{"formula": "BiCr2", "sg": "I4/mmm", "xc": "DFT (r2SCAN)", "remark": "doubtful", "density of electronic states g(E) within roughly 0.2 eV on either side of the Fermi level [states/eV per atom]": 1.090, "average v_F [10⁵ m/s]": 3.367}
{"formula": "laitakarite (Bi4Se3)", "case": "under biaxial strain of +1% in the (11-20) plane", "xc": "GFN1-xTB (tight binding)", "strain energy [meV/atom]": 2.105, "average in-plane stress (tensile positive) [GPa]": 1.166}
{"formula": "m-zirconia", "case": "under biaxial strain of -3% in the (001) plane", "xc": "DFT (PBE)", "remark": "doubtful", "hole effective mass (harmonic mean over directions) [m_0]": 2.148}
{"formula": "Sc2AgAu", "sg": "Fm-3m", "xc": "DFT (PBE)", "wavenumber of the lowest-lying optical phonon at the Brillouin zone centre (negative if imaginary) [cm^-1]": 55.97}
{"formula": "TiSiS2", "sg": "Pmm2", "case": "+1% uniaxial strain along [100]", "xc": "DFT (LDA)", "N(E_F) [states/eV per atom]": 0.195, "average v_F [10⁵ m/s]": 4.293, "longitudinal stress in uniaxial tension (+) or compression (−) [GPa]": 1.237}
{"formula": "ordered Hf0.2Zr0.6Ti0.2N", "sg": "Cm", "xc": "PET-MAD-S 1.6 (machine-learned potential)", "compression modulus [GPa]": 213}
{"formula": "CoAuLa2Sb4", "sg": "P-4m2", "case": "under biaxial strain of -1.5% in the (001) plane", "xc": "DFT (LDA)", "computed band gap [eV]": 0.00}
{"formula": "Co6TaTi", "sg": "P4/mmm", "xc": "MACE-MPA-0 (machine-learned potential)", "compression modulus [GPa]": 211}
{"formula": "MgGeI4", "case": "2D slab, at the lattice parameters of CdGeI4", "xc": "hybrid DFT (HSE06)", "computed lowest direct bandgap [eV]": 3.287}
{"formula": "stishovite (SiO2)", "sg": "P42/mnm", "case": "at 8 GPa", "xc": "non-SCC DFTB (tight binding)", "remark": "doubtful: it includes the strain energy of another functional's geometry", "enthalpy with the Ibam phase taken as zero [meV/atom]": -658.0}
{"formula": "GeSi7", "sg": "P-43m", "xc": "r²SCANh", "computed lowest direct bandgap [eV]": 1.039}
{"formula": "zinc-blende InP", "sg": "F-43m", "case": "+1% biaxial strain in the (001) plane", "xc": "Vashishta (force field)", "mean atomic volume [Å^3/atom]": 25.5, "experiment": "unstrained InP (F-43m): volume = 25.27 Å³/atom (diffraction)"}